DFT results

NbCoRuSi2 in No. 119 by WC (remark: doubtful: it includes the strain energy of another functional's geometry) -> formation energy -0.5 eV atom⁻¹
CdHg4SeTe4 in No. 160 by r²SCAN (remark: without LO-TO splitting) -> highest phonon wavenumber at q = 0 (without LO–TO splitting) 177 cm-1
Ti4WRu3 in No. 139 by LDA+SOC -> mean density of states in a window of roughly ±0.2 eV centred on EF 0.748 states/eV per atom
InGa3AsBi3 in No. 38 by GAM (remark: without LO-TO splitting) -> highest phonon wavenumber at q = 0 (without LO–TO splitting) 183 cm-1
In2Se2BrI in No. 8 by SCAN+rVV10 -> mean atomic volume 33 A^3/atom
Sr2Mg3O5 in No. 71, +1.6% uniaxial strain along [001], other dimensions held by rigid-ion Morse (force field) -> lowest optical-branch frequency at the BZ center (negative for an imaginary mode) 61.86 cm-1
Na2AlI3 in No. 71 by WC -> harmonic mean of the directional hole effective masses 0.412 m_e
dititanium carbide in No. 136, on the lattice of Zr2C by r²SCAN -> e-ph resistivity at 300 K (I ∥ ab) 112.8 uOhm cm, phonon contribution to the c-axis resistivity at 300 K 60.35 uOhm cm, electron-phonon coupling strength λ 0.745, electron mean free path λ (300 K) 1.564 nm
RuPSe in P21/c, +1.5% biaxial strain in the (001) plane by PET-OMat-S (machine-learned potential) -> lowest optical-branch frequency at the BZ center (negative for an imaginary mode) 125.0 cm-1
InGa2Sb3 in No. 12 by r²SCAN (remark: doubtful: the gap is so narrow that the bands may be crossed or inverted) -> calculated Eg (direct) 0.084 eV
Mo2PtNi in No. 25 by PBEsol (remark: without LO-TO splitting) -> highest phonon wavenumber at q = 0 (without LO–TO splitting) 243 cm-1
Nb2CrMn in No. 225, +1% uniaxial strain along [001] by LDA -> mean atomic volume 14 A^3/atom
NbRh2Al in No. 123 by r²SCAN -> mean density of states in a window of roughly ±0.2 eV centred on EF 0.509 states/eV per atom, ⟨vF⟩ 6.022 10⁵ m/s
Cd5SSe4 in No. 160 by r²SCAN -> harmonic mean of the directional hole effective masses 0.267 m_e
B20-type manganese monogermanide by HISS -> calculated band gap 0.0 eV; vs observed: band gap 0 eV (a metal, no gap)
Bi4Te3S3 in Pmn21 by HSE06+D3(BJ) (remark: doubtful) -> electron effective mass 0.24 m_e
NiCu2 in No. 139, on the lattice of NiAu2 by BEEF-vdW (remark: doubtful: the average over energy may be far from the value at the Fermi level itself, and can even change the other way) -> mean density of states in a window of roughly ±0.2 eV centred on EF 1.019 states/eV per atom, ⟨vF⟩ 2.782 10⁵ m/s
Sn2ZrSe6 in No. 148, -2.4% biaxial strain in the (0001) plane by r²SCAN+D3(BJ) (remark: without LO-TO splitting) -> highest phonon wavenumber at q = 0 (without LO–TO splitting) 266 cm-1
titanium mononitride in No. 194, started as wurtzite by PBEsol+DMFT -> calculated band gap 0.0 eV; vs observed: TiN (rock-salt (B1), Fm-3m): band gap 0 eV (a metal, no gap)
Gd6TeO12 in No. 148 by MACE-MPA-0 (machine-learned potential) -> mean atomic volume 14 A^3/atom
MnSbO2I in No. 11, on the lattice of CdSbO2I by HSE06 -> lowest optical-branch frequency at the BZ center (negative for an imaginary mode) 38.61 cm-1
CrPt5 in No. 189 by optB88-vdW (remark: not the ground state) -> magnetic moment 0.4 μB per atom
AgCuNiSnTe4 in No. 82 by r²SCAN -> volumetric mass density 6.247 g/cm^3, mean nearest-neighbour (NN) spacing 2.564 Å, length of lattice vector a 6.114 Å, c lattice constant 12.22 Å, mean distance d_avg of the 4 nearest atoms from the Ni site 2.473 Å
NaYSeTe in No. 160 by WC -> mean atomic volume 28 A^3/atom